Experiment gives unstrained RbAuSe (Cmcm) a volume of 31.76 Å³/atom (diffraction). PET-OMat-S (machine-learned potential) gives RbAuSe (Cmcm) (+0.8% biaxial strain in the (100) plane) (remark: doubtful: it relaxed to a cell whose proportions differ from the given one's by over 8%) a volume per atom of 36.4 Å^3/atom.
DFT (PBE) gives BiLiTl2Cl6 (#123) a volume per atom of 31.3 Å^3/atom.
GFN1-xTB (tight binding) gives GaB5As6 (#25) a volume per atom of 14.6 Å^3/atom.
PET-MAD-S 1.6 (machine-learned potential) predicts that ReWO6 (#123) (at a pressure of 10 GPa) has a volume per atom of 12.9 Å^3/atom.
Experiment gives TaN (P-6m2) a volume of 10.78 Å³/atom (diffraction). DFT (PBE) gives θ-TaN (P-6m2) a volume per atom of 10.9 Å^3/atom.
DFT (PBEsol) gives TiZrHfN3 (#12) a volume per atom of 10.9 Å^3/atom.
DFT (r2SCAN) predicts that Ta5VN6 (P-6) (+1% uniaxial strain along [1-100]) has a volume per atom of 11.1 Å^3/atom.
MACE-MPA-0 (machine-learned potential) predicts that MnCoB2 (Pmn21) (+0.8% uniaxial strain along [100]) has a volume per atom of 7.7 Å^3/atom.
r2SCAN+D3(BJ) predicts that ordered InP0.5As0.5 (#156) has a volume per atom of 26.6 Å^3/atom.
As measured, Pt5Sr (P6/mmm) has a volume of 18.35 Å³/atom (diffraction). MACE-MPA-0 (machine-learned potential) gives CaCu5-type Pt5Sr a volume per atom of 19.2 Å^3/atom.
DFT (PBE) predicts that Sn5SiGe6 (P31m) (+1% biaxial strain in the (0001) plane) has a volume per atom of 28.9 Å^3/atom.
MACE-MPA-0 (machine-learned potential) predicts that AlFe2Mo (#139) ((001) in-plane biaxial strain of +1.5%) has a volume per atom of 12.7 Å^3/atom.
rev-vdW-DF2 gives Hf3SSe5 (#146) ((0001) in-plane biaxial strain of -1%) a volume per atom of 24.0 Å^3/atom.
DFT (PBE) gives CoCu (#156) a volume per atom of 11.4 Å^3/atom.
MACE-MPA-0 (machine-learned potential) predicts that Sn2Ge3SiN8 (#12) (uniaxially strained by +1.6% along [100]) has a volume per atom of 11.1 Å^3/atom.
PBEsol+D3(BJ) gives InSbSe2Te (#160) ((0001) in-plane biaxial strain of -2%) a volume per atom of 25.3 Å^3/atom.
PET-OMat-S (machine-learned potential) gives TeMoN3F3 (#8) a volume per atom of 25.1 Å^3/atom.
PET-OMat-S (machine-learned potential) predicts that ordered PdGa0.5Al1.5 (#42) has a volume per atom of 16.6 Å^3/atom.
revPBE predicts that Zr4CN3 (#221) (at a pressure of 7.5 GPa) has a volume per atom of 12.1 Å^3/atom.
PET-OMAD-S (machine-learned potential) gives ZrHf2GeSi2N8 (#5) (uniaxially strained by +1% along [010]) a volume per atom of 11.9 Å^3/atom.
CHGNet 0.3.0 (machine-learned potential) gives VCaSrO4 (#107) a volume per atom of 13.1 Å^3/atom.
PBE+U predicts that Mo2Fe2O7 (#43) has a volume per atom of 14.0 Å^3/atom.
EAM (force field) predicts that Mo2W (#164) (uniaxially strained by -2.4% along [0001]) has a volume per atom of 15.7 Å^3/atom.
DFT (PBEsol) predicts that Al2NP (#156) has a volume per atom of 14.9 Å^3/atom.
Measurements on GeO2 (P42/mnm) find a volume of 9.23 Å³/atom (diffraction). DFT (PBEsol) gives GeO2 (germanium oxide) (#46) a volume per atom of 19.2 Å^3/atom.
Experiment gives unstrained ZrO2 (P42/nmc) a volume of 11.13 Å³/atom (diffraction). MACE-MPA-0 (machine-learned potential) predicts that ZrO2 (P42/nmc) (+1% uniaxial strain along [110]) has a volume per atom of 11.8 Å^3/atom.
PET-MAD-S 1.6 (machine-learned potential) predicts that thiospinel Ni2CoS4 ((100) in-plane biaxial strain of -2%) has a volume per atom of 14.2 Å^3/atom.
EAM (force field) gives Fe3Mo5Zr4 (#12) (uniaxially strained by -1% along [010]) a volume per atom of 16.4 Å^3/atom.
In experiments on NiF2 (P42/mnm), the volume is 11.11 Å³/atom (diffraction). SevenNet-l3i5 (machine-learned potential) predicts that rutile-type nickel difluoride has a volume per atom of 11.5 Å^3/atom.
DFT (PBEsol) gives TiGe (P63/mmc) (started as P63/mmc) a volume per atom of 20.9 Å^3/atom.
As measured, Ba2In2O5 (Ima2) has a volume of 16.97 Å³/atom (diffraction). MACE-MPA-0+D3(BJ) (machine-learned potential) gives brownmillerite barium indium oxide a volume per atom of 17.4 Å^3/atom.
DFT (r2SCAN) gives NbTaO5 (#6) a volume per atom of 13.8 Å^3/atom.